First-principles data

When Ca2 O5 Rb1 Ta1 in Immm, orthorhombic is calculated with HSE06, the computed smallest direct gap is 4.926 eV.

When Cd3 Mg1 Zn4 Zr4 in I4mm, tetragonal is calculated with PBEsol, the longitudinal speed of sound in a polycrystal is 4.333 km/s, the transverse speed of sound in a polycrystal is 2.316 km/s and the elastic Debye temperature is 289.5 K.

When PtAl in P4/nmm is calculated with OFR2, the reflectance at 589 nm is 55.92 %, the refractive index at 589 nm is 1.808, the extinction coefficient at 589 nm is 2.919, the refractive index at 193 nm is 1.924 and the extinction coefficient at 193 nm is 1.852.

We ran rMS-RPBEl on Se1 Te1 Ti3 in Cmcm, orthorhombic (remark: doubtful: it includes the strain energy of another functional's geometry) and found that its energy of mixing from Ti3Te2 and Ti3Se2 in the I4/mmm structure is 2.697 meV/atom.

We ran SOGGA on Pb1 Sn2 Ta9 in C2/m, monoclinic and found that its volume is 18 Å³ per atom.

When α-PbO2-type germania ((001) in-plane biaxial strain of +1.5%) is calculated with rigid-ion Morse (force field), the energy relative to the unstrained cell is 5.528 meV/atom and the mean in-plane stress, positive in tension is 6.062 GPa.

When Ga1 Ge1 Ru2 in P4/mmm, tetragonal is calculated with PBEsol, the bulk modulus is 231 GPa.

We ran rVV10 on I4 Rb1 S1 Ta1 in C2, monoclinic (remark: doubtful) and found that its hole mass (harmonic mean over directions) is 1.120 m_e.

In the lab, unstrained CuInSe2 (I-42d) shows a highest zone-centre phonon of 212 cm⁻¹ (unpolarised far-infrared reflectivity). We ran PBEsol on CuInSe2 in P-4m2 (-3% biaxial strain in the (001) plane) (remark: without LO-TO splitting) and found that its top optical phonon is 219 cm⁻¹.

As measured, unstrained C (Fd-3m) has a volume of 5.67 Å³/atom (303 K, diffraction). We ran AIREBO (force field) on C in Fd-3m (-1.5% uniaxial strain along [110]) and found that its volume is 6 Å³ per atom.

We ran PET-MAD-S 1.6 (machine-learned potential) on Al3 As2 Ga4 N5 in Cm, monoclinic and found that its shear modulus (Hill average) is 76.48 GPa, its Young's modulus (Hill average) is 193.2 GPa, its highest zone-centre vibration of the computed cell is 739.8 cm⁻¹, its Poisson's ratio (Hill average) is 0.263, its longitudinal speed of sound in a polycrystal is 6.853 km/s and its transverse speed of sound in a polycrystal is 3.888 km/s.

We ran PBEsol on Ti2NiAu in P4mm and found that its density of states within about 0.2 eV of the Fermi level is 0.763 states/eV per atom, its mean Fermi velocity is 2.884 10⁵ m/s, its shear modulus (Hill average) is 65.80 GPa, its Young's modulus (Hill average) is 173.8 GPa, its elastic constant C11 is 209.7 GPa and its elastic constant C12 is 135.2 GPa.